Computed values

1. MnCo2Ga3 (space group P4/mmm), (111) surface: r²SCAN surface energy γ 1.60 J m⁻²
2. In$_2$GeTe$_4$ (space group I$\bar{4}$): HSEsol formation energy from the elements -0.21 eV/atom
3. SnCuTi (space group P6$_3$mc): r²SCAN (remark: the magnetic order is undecided) maximum on-site magnetic moment 0.41 μB, saturation magnetization 0.00 T, Fermi-level spin polarization magnitude 0.00 %, energy change from FM to the most stable non-FM ordering -2 meV per magnetic atom
4. ScBiO$_3$ (space group C2/c): r2SCAN+rVV10 volume 13.6 Å³/atom; vs experiment: ScBiO3 (C2): volume 13.73 Å³/atom (diffraction)
5. Li2ZnGeS4 (space group I-42m): HSE computed smallest direct gap 3.37 eV; vs experiment: Li2ZnGeS4 (β, monoclinic, Pc): band gap 3.49 eV
6. RhPt3 (space group I4/mmm): r²SCAN formation energy from the elements -0.03 eV/atom
7. chalcopyrite BeGeAs$_2$: the relaxation of a second structure type (r2SCAN) DFT energy gap shift ΔE$_g$ (initial phase → α-NaFeO$_2$-type polymorph) -0.92 eV, volume change on transformation to the α-NaFeO$_2$-type structure -15.0 %
8. Al$_5$Ti$_2$Sc (space group I4/mmm): r²SCAN ρ$_{calc}$ 3.44 g/cc, energy relative to competing phases 22 meV/atom, cohesive energy per atom 4.38 eV/atom, density of states at the Fermi energy 0.54 per eV per atom
9. ZnSr$_3$Sb$_2$O$_9$(10$\bar{1}$1) (space group P$\bar{3}$m1): r²SCAN surface energy γ 1.13 J m⁻²
10. Rb2Se2O5 (space group P1): G0W0@HSE06 minimum direct G0W0 band gap (HSE06 starting point) 6.98 eV, E$_g$^dir − E$_g$ (HSE06+G0W0) 0.10 eV
11. ZrAsS (space group Immm): HSE06+D3 computed band gap 0.00 eV
12. Tl$_4$Ni$_7$P$_6$O$_{24}$ (space group Cm): r2SCAN+U volume 12.2 Å³/atom; vs experiment: volume 12.13 Å³/atom (diffraction)